{"compound": "matlockite-type PbBrF", "method": "vdW-DF-cx, Reuss's bound, as under hydrostatic pressure", "K0 [GPa]": 47}
{"compound": "monticellite (CaMgSiO4)", "measured": "bulk modulus = 113 GPa (olivine, single crystal, 300 K, isothermal, K' fixed at 4, natural sample with minor Fe, high-pressure X-ray diffraction)", "method": "optB86b-vdW", "K0 [GPa]": 107}
{"compound": "KPb2Cl5", "space_group": "P21/c", "method": "HSE06, Reuss's bound, as under hydrostatic pressure", "remark": "it relaxed far from the starting structure", "K0 [GPa]": 16}
{"compound": "Nb4AlC3 MAX phase", "method": "revPBE+D3", "K0 [GPa]": 237}
{"compound": "chalcopyrite ZnSiP2", "space_group": "I-42d", "measured": "bulk modulus = 97.5 GPa (powder)", "method": "OFR2", "K0 [GPa]": 92}
{"compound": "InP", "measured": "bulk modulus = 71 GPa (from measured elastic constants)", "method": "r²SCAN0", "K0 [GPa]": 75}
{"compound": "cubic SrF2", "measured": "bulk modulus = 70.6 GPa (260 K, from single-crystal elastic constants)", "method": "PBEsol, Reuss's bound at 300 K, on the crystal relaxed again in that", "K0 [GPa]": 67}
{"compound": "2H-SnS2", "space_group": "P-3m1", "measured": "bulk modulus = 29 GPa (berndtite, single crystal, linear P-V fit to 5 GPa, static compression)", "method": "PBE+D3, Reuss's bound, as under hydrostatic pressure", "K0 [GPa]": 26}
{"compound": "B2 TmCd", "method": "BLYP", "K0 [GPa]": 54}
{"compound": "rock-salt CrN", "measured": "bulk modulus = 257 GPa (powder, 300 K, synchrotron X-ray diffraction in a large-volume press)", "method": "BLYP", "K0 [GPa]": 228}
{"compound": "MnSiO3 clinopyroxene", "measured": "bulk modulus = 102 GPa (clinopyroxene P21/c)", "method": "r²SCAN+U", "K0 [GPa]": 83}
{"compound": "rock-salt LiBr", "measured": "bulk modulus = 23.8 GPa (rocksalt, 293 K)", "method": "rev-vdW-DF2", "K0 [GPa]": 28}
{"compound": "BaB6", "space_group": "Pm-3m", "method": "hybrid DFT (HSE06)", "K0 [GPa]": 151}
{"compound": "PbFCl-type BaClF", "measured": "bulk modulus = 44 GPa (single crystal, 298 K, ultrasonic pulse echo and Brillouin scattering)", "method": "r²SCAN+rVV10", "K0 [GPa]": 50}
{"compound": "Th3P4-type La3S4", "measured": "bulk modulus = 74 GPa", "method": "vdW-DF2", "K0 [GPa]": 63}
{"compound": "tetragonal BaWO4", "measured": "bulk modulus = 57 GPa (scheelite, powder x-ray diffraction under pressure)", "method": "r²SCAN+D3, under hydrostatic pressure", "K0 [GPa]": 65}
{"compound": "geversite (PtSb2)", "method": "DFT (PBE)", "K0 [GPa]": 105}
{"compound": "CuSe3Br", "space_group": "Pmna", "method": "OFR2, Reuss's bound, as under hydrostatic pressure", "K0 [GPa]": 15}
{"compound": "Be3Mn4Si3O12S", "space_group": "P-43n", "measured": "bulk modulus = 111 GPa (helvite, single crystal, single-crystal compression)", "method": "vdW-DF3-opt2", "K0 [GPa]": 117}
{"compound": "wolframite InTaO4", "space_group": "P2/c", "measured": "bulk modulus = 179 GPa (wolframite)", "method": "PET-OMAD, Reuss's bound at 300 K, on a structure that the potential relaxed and DFT didn't", "K0 [GPa]": 172}
{"compound": "spinel-type K2Hg(CN)4", "method": "PBE0", "K0 [GPa]": 16}
{"compound": "β-brass (CuZn)", "space_group": "Pm-3m", "measured": "bulk modulus = 116.1 GPa (298 K, adiabatic, from single-crystal elastic constants, ultrasonic)", "method": "DFT (PBE)", "K0 [GPa]": 116}
{"compound": "chromite (FeCr2O4)", "measured": "bulk modulus = 203.7 GPa (298 K, adiabatic)", "method": "DFT (PBEsol)", "K0 [GPa]": 196}
{"compound": "PbBi2S4", "space_group": "Pnma", "measured": "bulk modulus = 43.9 GPa (galenobismutite, single crystal, single-crystal X-ray diffraction)", "method": "vdW-DF-cx", "K0 [GPa]": 57}
{"compound": "Ta", "space_group": "Im-3m", "measured": "bulk modulus = 200 GPa (bcc)", "method": "MS2", "K0 [GPa]": 209}
{"compound": "B2 CoAl", "measured": "bulk modulus = 162 GPa", "method": "revPBE+D3", "K0 [GPa]": 202}
{"compound": "alpha-Sn", "measured": "bulk modulus = 42.6 GPa (α (diamond cubic))", "method": "DFT-LDA", "K0 [GPa]": 45}
{"compound": "gillespite (BaFeSi4O10)", "measured": "bulk modulus = 62 GPa (gillespite I (tetragonal), single crystal, isothermal, static compression)", "method": "HSEsol, Reuss's bound, as under hydrostatic pressure", "K0 [GPa]": 86}
{"compound": "baryte (BaSO4)", "measured": "bulk modulus = 53 GPa (barite, isotropic polycrystal average)", "method": "r²SCAN+D3", "K0 [GPa]": 61}
{"compound": "AlB2-type CrB2", "measured": "bulk modulus = 228 GPa", "method": "vdW-DF2", "K0 [GPa]": 223}
{"compound": "Bi2Ga4O9", "space_group": "Pbam", "measured": "bulk modulus = 102 GPa (synchrotron powder XRD in diamond anvil cell)", "method": "HSE06+D3", "K0 [GPa]": 106}
{"compound": "NaVSi2O6", "space_group": "C2/c", "measured": "bulk modulus = 114.7 GPa (single crystal, single-crystal XRD in diamond-anvil cell to 11 GPa)", "method": "hybrid DFT (HSE06)", "K0 [GPa]": 121}